DFT results

[PBE] Mg3Ni2AuH3 in Pmmm: mean atomic volume = 11.3 Å³/atom
[r2SCAN] CFK3O3 in R3m, rhombohedral: mean atomic volume = 16.1 Å³/atom; vs experiment: CFK3O3 (R-3c): volume = 16.27 Å³/atom (diffraction)
[r2SCAN] Ba2O6SbSn in Fm-3m, cubic: mean atomic volume = 14.7 Å³/atom
[HSE06+D3] HfSeS2 in P-1: mean atomic volume = 20.4 Å³/atom
[vdW-DF3-opt2] CaCl3Ga in R-3, rhombohedral: mean atomic volume = 28.8 Å³/atom
[r2SCAN] H4NiY in Cmcm, orthorhombic: mean atomic volume = 8.2 Å³/atom
[r2SCAN+rVV10] CsNaTl2Cl6 in R3: mean atomic volume = 28.8 Å³/atom
[r2SCAN] β-MgPd3 in Pm-3m: mean atomic volume = 15.2 Å³/atom
[r2SCAN] Sr2GaTaO6 in Fm-3m: mean atomic volume = 12.3 Å³/atom; vs experiment: Sr2GaTaO6 (I4/m): volume = 12.27 Å³/atom (298 K, diffraction)
[r2SCAN] huttonite (thorium orthosilicate): mean atomic volume = 12.4 Å³/atom; vs experiment: volume = 12.38 Å³/atom (diffraction)
[r2SCAN+rVV10] cubic KBH4 in F-43m: mean atomic volume = 11.8 Å³/atom; vs experiment: KBH4 (P42/nmc): volume = 12.01 Å³/atom (diffraction)
[r2SCAN+rVV10] GaMgRhTi in F-43m, cubic: mean atomic volume = 14.8 Å³/atom
[r2SCAN] CFe3V3 in Fd-3m, cubic: mean atomic volume = 11.4 Å³/atom
[r2SCAN] Ag3NbSbO2(PO4)3 in Cc: mean atomic volume = 13.1 Å³/atom
[r2SCAN+rVV10] 6H-carborundum in P6_3mc, hexagonal: mean atomic volume = 10.3 Å³/atom; vs experiment: volume = 10.36 Å³/atom (6-layer polytype, diffraction)
[r2SCAN] S2ScY3 in P4mm, tetragonal: mean atomic volume = 24.4 Å³/atom